At the SevenNet-0 (machine-learned potential) level, Cs2ThSnS4 (P2/m) shows a cell volume per atom of 32.5 Å³ per atom.
According to r2SCAN meta-GGA, Ca<sub>3</sub>AlAsO<sub>3</sub> (No. 194) has a cell volume per atom of 19.6 Å³ per atom.
At the DFT-LDA level, CsMg4PAs2 (P4/mmm) shows a cell volume per atom of 24.6 Å³ per atom.
At the GGA-PBEsol level, ScNb<sub>3</sub> (No. 194) shows a cell volume per atom of 19.0 Å³ per atom.
At the rVV10 level, Ti<sub>4</sub>S<sub>5</sub>Te<sub>3</sub> (No. 156) (-1.2% uniaxial strain along [11-20]) shows a cell volume per atom of 22.8 Å³ per atom.
According to WC, Sr<sub>4</sub>SnTe<sub>5</sub> (No. 139) has a cell volume per atom of 35.4 Å³ per atom.
According to HSEsol, Nb<sub>4</sub>Mo<sub>3</sub>Pt (No. 47) (+4.5% biaxial strain in the (001) plane) has a cell volume per atom of 16.9 Å³ per atom.
At the r2SCAN meta-GGA level, Zr<sub>3</sub>FeRh<sub>2</sub> (No. 123) shows a cell volume per atom of 17.3 Å³ per atom.
According to r2SCAN meta-GGA, Ta<sub>2</sub>NbPt<sub>3</sub>Al<sub>6</sub> (No. 65) has a cell volume per atom of 15.5 Å³ per atom.
According to GGA-PBEsol, SrCa5P3At3 (Cm) (at 3 GPa) has a cell volume per atom of 28.3 Å³ per atom.
According to GGA-PBEsol, Au<sub>3</sub>Cd (No. 221) has a cell volume per atom of 17.5 Å³ per atom. In experiments on Au3Cd (P4/mmm), the volume is 17.46 Å³/atom (diffraction).
At the HSE06 hybrid DFT level, Hg<sub>4</sub>STe<sub>3</sub> (No. 156) shows a cell volume per atom of 33.0 Å³ per atom.
At the GGA-PBEsol level, TaMoRhPt (No. 47) shows a cell volume per atom of 15.1 Å³ per atom.
At the MACE-MPA-0+D3(BJ) (machine-learned potential) level, SnSiO<sub>4</sub> (No. 1) shows a cell volume per atom of 18.7 Å³ per atom.
According to r2SCAN meta-GGA, Cs2BaCa2Se4 (C2/m) has a cell volume per atom of 39.5 Å³ per atom.
At the DFT-LDA level, HfTiAgCu (No. 99) shows a cell volume per atom of 15.8 Å³ per atom.